DFT results

According to v2-sregTM, Zr3HfCN3 in P4/mmm has a mean density of states in a window of roughly ±0.2 eV centred on E_F of 0.297 states/eV per atom.

At the PET-OMat-S (machine-learned potential) level, CoLaGe6 in P4/mmm shows a wavenumber of the lowest-lying optical phonon at the Brillouin zone centre (negative if imaginary) of 18.87 cm⁻¹.

At the vdW-DF-C09 level, ZnSn2O3 in P2_1/m (remark: doubtful: it includes the strain energy of another functional's geometry) shows a formation energy of -1.33 eV per atom.

At the DFT-HSE06 level, Lu2AsTe in P6_3/mmc shows a wavenumber of the lowest-lying optical phonon at the Brillouin zone centre (negative if imaginary) of 55.03 cm⁻¹.

According to SevenNet-l3i5 (machine-learned potential), BiHfBa2O6 in R-3 has a wavenumber of the lowest-lying optical phonon at the Brillouin zone centre (negative if imaginary) of 21.72 cm⁻¹.

At the DFT-PBEsol level, Al2Cr3NbC2 in P3m1 shows a wavenumber of the lowest-lying optical phonon at the Brillouin zone centre (negative if imaginary) of 96.07 cm⁻¹.

According to LAK, Ni5FeAs in P4/mmm has a V/N of 12.6 A^3/atom.

At the HSE06+D3(BJ) level, PdSe2 in Pnnm shows a V/N of 19.7 A^3/atom. In experiments on PdSe2 (Pbca), the volume is 21.20 Å³/atom (diffraction).

According to PET-OMat-S+D3(BJ) (machine-learned potential), ordered In0.25Ga0.75Te0.5Se0.5 in Cm (uniaxial strain ε = -2% along [010]) has a V/N of 28.2 A^3/atom.

According to optB86b-vdW, Al2Ga3Zr3 in Pmmm (+1.5% biaxial (100) strain at constant perpendicular cell length) has a mean density of states in a window of roughly ±0.2 eV centred on E_F of 0.516 states/eV per atom.

According to vdW-DF3-opt1, Sn2IrLiO6 in R3 has a theoretical E_g of 0.00 eV.

At the r2SCAN+rVV10 level, PdZr2Si2 in P4/mbm (remark: doubtful: the average over energy may be far from the value at the Fermi level itself, and can even change the other way) shows a mean density of states in a window of roughly ±0.2 eV centred on E_F of 0.369 states/eV per atom.